{"formula": "monoclinic BiP2S7Tl2", "sg": "C2/c", "xc": "r²SCAN+rVV10", "unit-cell edge length a [angstrom]": 23.042, "b lattice parameter [angstrom]": 6.690, "lattice parameter c [angstrom]": 18.422, "β [deg]": 121.01}
{"formula": "PbCuAsS3", "sg": "Pmn21", "xc": "vdW-DF2", "ΔEf [eV/atom]": -0.39}
{"formula": "szomolnokite (FeSO4·H2O)", "sg": "C2/c", "xc": "r²SCAN+D4", "shear modulus (isotropic average) [GPa]": 25.5, "E_iso [GPa]": 66.4, "orientation-averaged Poisson's ratio": 0.299, "second-order elastic constant C11 [GPa]": 131, "second-order elastic constant C12 [GPa]": 61.9, "second-order elastic constant C13 [GPa]": 37.2}
{"formula": "tetragonal OS6Sn2Sr2Zn", "sg": "P-42_1m", "xc": "MS2", "cell volume per atom [A^3/atom]": 25.0}
{"formula": "hexagonal tricesium arsenide", "sg": "P6_3cm", "xc": "r²SCANh", "cell volume per atom [A^3/atom]": 47.8, "experiment": "volume 46.77 Å³/atom (293 K, diffraction)"}
{"formula": "D024 Pd3Zr", "xc": "HSEsol", "cell volume per atom [A^3/atom]": 15.5, "experiment": "volume 15.74 Å³/atom (diffraction)"}
{"formula": "inverse spinel magnesium ferrite", "sg": "Imma", "xc": "LDA", "unit-cell edge length a [angstrom]": 5.693, "b lattice parameter [angstrom]": 5.896, "lattice parameter c [angstrom]": 8.052}
{"formula": "orthorhombic caesium lithium sulphate", "sg": "Pnma", "xc": "vdW-DF3-opt2", "calculated Eg (direct) [eV]": 5.31}
{"formula": "orthorhombic PRe2", "sg": "Pnma", "xc": "revPBE+D3", "shear modulus (isotropic average) [GPa]": 210, "E_iso [GPa]": 520, "orientation-averaged Poisson's ratio": 0.240, "second-order elastic constant C11 [GPa]": 699, "second-order elastic constant C12 [GPa]": 222, "second-order elastic constant C13 [GPa]": 211}
{"formula": "VMoO5", "sg": "P4/n", "case": "on the r2SCAN+U+rVV10 structure", "xc": "PBEsol with its own U and V", "local spin moment on V [μ_B]": 0.70, "experiment": "ordered moment 0.41 μB (for V, 2 K, neutron powder diffraction)"}
{"formula": "marcasite-type ruthenium diantimonide", "xc": "vdW-DF2", "unit-cell edge length a [angstrom]": 6.185, "b lattice parameter [angstrom]": 6.984, "lattice parameter c [angstrom]": 3.381, "experiment": "a = 5.951, b = 6.674, c = 3.179 Å (diffraction, on the paper's own axes)"}
{"formula": "CsCl-type LuPd", "xc": "r²SCAN+D4", "net magnetic moment μ [μB per atom]": 0.00}
{"formula": "cubic AlS8V4", "sg": "F-43m", "xc": "PBE0", "calculated E_gap [eV]": 2.02}
{"formula": "monoclinic EuGeK2Se5", "sg": "P2_1/c", "xc": "rev-vdW-DF2", "remark": "in its own antiferromagnetic order", "net magnetic moment μ [μB per atom]": 0.00}
{"formula": "Ba2BiInSe5", "sg": "Cmc21", "xc": "PBE", "ΔEf [eV/atom]": -1.23}
{"formula": "cubic Laves phase LaRh2", "xc": "PBEsol", "unit-cell edge length a [angstrom]": 7.578, "experiment": "a = 7.646 Å (C15, X-ray diffraction)"}
{"formula": "triclinic barium zinc diphosphate", "sg": "P-1", "xc": "r²SCAN+D4", "εs": 8.7}
{"formula": "BaCu2GeS4", "sg": "P3121", "xc": "B3LYP", "calculated E_gap [eV]": 2.49, "experiment": "band gap 2.47 eV (powder)"}
{"formula": "monoclinic potassium metasilicate", "sg": "P2_1/c", "xc": "HSEsol", "calculated Eg (direct) [eV]": 5.60}
{"formula": "rhombohedral tetraboron carbide", "case": "geometry optimized with r2SCAN", "xc": "G₀W₀@PBE", "calculated Eg (direct) [eV]": 2.57, "experiment": "band gap 2.09 eV (optical measurements)"}
{"formula": "CsCl-type AlPd", "xc": "MACE-MPA-0 (a learned potential that was trained on PBE), at its own relaxed structure and not DFT's", "cell volume per atom [A^3/atom]": 14.3}
{"formula": "monoclinic lithium trivanadate", "sg": "P2_1/m", "xc": "PBEsol", "calculated Eg (direct) [eV]": 1.91}
{"formula": "spinel mercury thiochromite", "case": "geometry optimized with r2SCAN", "xc": "PBE0", "calculated E_gap [eV]": 1.68, "experiment": "optical gap 1.4 eV (spinel, 298 K)"}
{"formula": "aluminium", "xc": "B3LYP", "unit-cell edge length a [angstrom]": 4.061, "experiment": "a = 4.05 Å (99.971% purity)"}
{"formula": "MgCu2-type Fe2Zr", "xc": "PBEsol, Reuss's bound at 300 K, on the crystal relaxed again in that", "bulk modulus B [GPa]": 162, "experiment": "bulk modulus 148.2 GPa (longitudinal and transverse sound velocities)"}
{"formula": "1T-zirconium disulphide", "sg": "P-3m1", "xc": "HSEsol", "remark": "of the electrons alone, at long wavelengths", "refractive index": 2.71, "birefringence": 0.822, "experiment": "refractive index 3.14 (in the basal plane)"}
{"formula": "ZnMn2O4", "sg": "I41/amd", "xc": "AM05", "cell volume per atom [A^3/atom]": 10.6, "experiment": "volume 10.80 Å³/atom (diffraction)"}
{"formula": "Ba2ZnV2O8", "sg": "P21/c", "xc": "AM05", "unit-cell edge length a [angstrom]": 7.951, "b lattice parameter [angstrom]": 16.134, "lattice parameter c [angstrom]": 6.148, "β [deg]": 90.34}
{"formula": "monoclinic BiCdClO2", "sg": "P2_1/m", "case": "structure from r2SCAN with the rVV10 vdW correction", "xc": "G₀W₀@r²SCAN", "calculated E_gap [eV]": 4.67}
{"formula": "triclinic Cu6La4MnS10", "sg": "P-1", "case": "geometry optimized with r2SCAN", "xc": "r²SCANh", "calculated Eg (direct) [eV]": 2.42}
{"formula": "rhombohedral CrO6Sc3", "sg": "R-3", "xc": "MS2", "calculated E_gap [eV]": 2.98}
{"formula": "alpha-elemental gadolinium", "xc": "HSEsol", "cell volume per atom [A^3/atom]": 33.3, "experiment": "volume 33.10 Å³/atom (diffraction)"}